DFT (PBEsol) run on K2ZrRuO6 (space group Amm2) finished: minimum optical phonon frequency ω_min at the Γ point (imaginary modes negative) = 69.33 cm^-1
PET-OMat-S (machine-learned potential) run on LaYRhPd (space group Amm2) finished: ΔHf = -0.81 eV per atom
SevenNet-0 (machine-learned potential) run on Mg2CdZnTe4 (space group P-4m2), at 1.5 GPa finished: V/N = 32.4 A^3/atom
DFT (PBEsol) run on rhombohedral Sc2Rh3Ge (space group R-3m) finished: V/N = 15.9 A^3/atom
MS2 run on rhombohedral ordered LaP0.5Sb0.5 (space group R-3m) finished: average DOS within approximately ±0.4 eV of the Fermi level = 0.192 states/eV per atom
PET-MAD-S 1.6 (machine-learned potential) run on trigonal WSi5C6 (space group P3m1) finished: ΔHf = -0.15 eV per atom
DFT-LDA run on rhombohedral Sc2LuAlO6 (space group R-3) finished: calculated band gap = 4.28 eV
DFT (r2SCAN) run on tetragonal AuHg2InTe4 (space group I-42m) finished: GH = 15.07 GPa, VRH-averaged elastic modulus E = 40.60 GPa, elastic stiffness coefficient c11 = 55.77 GPa, elastic stiffness coefficient c12 = 38.34 GPa, elastic stiffness coefficient c13 = 38.38 GPa, elastic stiffness coefficient c33 = 55.38 GPa
hybrid DFT (HSE06) run on cubic CaF2 (space group Fm-3m), under uniaxial strain of -1.5% in the [110] direction finished: calculated band gap = 9.47 eV; vs experiment: unstrained CaF2 (Fm-3m): band gap 12.0 eV (approximate value)
SevenNet-0 (machine-learned potential) run on monoclinic TiNbC (space group Cm) finished: V/N = 13.8 A^3/atom
DFT (PBEsol) run on InAlS2 (space group Cc) finished: harmonic mean of the directional hole effective masses = 0.495 m₀, GH = 20.49 GPa, VRH-averaged elastic modulus E = 51.51 GPa, Voigt-Reuss-Hill Poisson ratio ν_VRH = 0.257, polycrystalline longitudinal sound velocity = 4.107 km s⁻¹
DFT-LDA run on orthorhombic Mg2ZnSi (space group Amm2) finished: ΔHf = -0.09 eV per atom
r2SCAN+D3(BJ) run on monoclinic HfTaSe2Te2 (space group P2/m) finished: volumetric mass density = 8.176 g cm⁻³, mean nearest-neighbor separation = 2.683 Å, a-axis lattice constant = 6.430 Å, unit-cell parameter b = 3.695 Å, cell parameter along the c axis = 6.614 Å, β (conventional cell) = 93.09 degrees
DFT (PBEsol) run on rhombohedral AgGaTe2 (space group R-3m) finished: average DOS within approximately ±0.2 eV of the Fermi level = 0.537 states/eV per atom, mean Fermi velocity ⟨vF⟩ = 7.136 10⁵ m/s, ħω_p (directional average) = 5.910 eV, in-plane Drude plasma frequency = 6.032 eV, unscreened plasma frequency along c = 5.657 eV, directionally averaged resistivity–mean free path product = 11.26 10⁻¹⁶ Ω m²
hybrid DFT (HSE06) run on triclinic In2GaP2Sb (space group P1) finished: V/N = 26.5 A^3/atom
PET-MAD-S 1.6 (machine-learned potential) run on trigonal Ga3PAsSb (space group P3m1) finished: bulk modulus = 62 GPa
vdW-DF3-opt1 run on cubic InN, ε_biax = -4.5% in the (110) plane finished: V/N = 14.8 A^3/atom; vs experiment: unstrained InN (P63mc): volume 15.39 Å³/atom (diffraction)
r2SCAN+rVV10 run on 1T-HfSe2 (space group P-3m1), under uniaxial strain of +1.6% in the [1-100] direction finished: calculated minimum direct band gap = 1.663 eV; vs experiment: unstrained HfSe2 (1T, P-3m1): smallest direct gap 2.02 eV (reflectivity)
optPBE-vdW run on tetragonal AgGaSn2 (space group P4/mmm) (remark: without LO-TO splitting) finished: maximum zone-center phonon frequency (no LO-TO splitting) = 102 cm^-1
DFT (PBEsol) run on monoclinic Mg2HgN2 (space group C2/m) (remark: doubtful) finished: harmonic mean of the directional hole effective masses = 1.292 m₀
r2SCAN+D3(BJ) run on monoclinic Al4S4TeSe (space group Cm), ε_biax = -4.5% in the (100) plane finished: V/N = 21.6 A^3/atom
DFT (r2SCAN) run on rhombohedral GaAl3P2Sb2 (space group R3m), +3.6% [11-20]/[1-100] shear strain finished: minimum optical phonon frequency ω_min at the Γ point (imaginary modes negative) = 45.92 cm^-1
hybrid DFT (HSE06) run on In3Ga3AlP7 (space group R3m) finished: calculated band gap = 1.80 eV
DFT (r2SCAN) run on hexagonal YSH (space group P6_3/mmc) (remark: without LO-TO splitting) finished: maximum zone-center phonon frequency (no LO-TO splitting) = 1193 cm^-1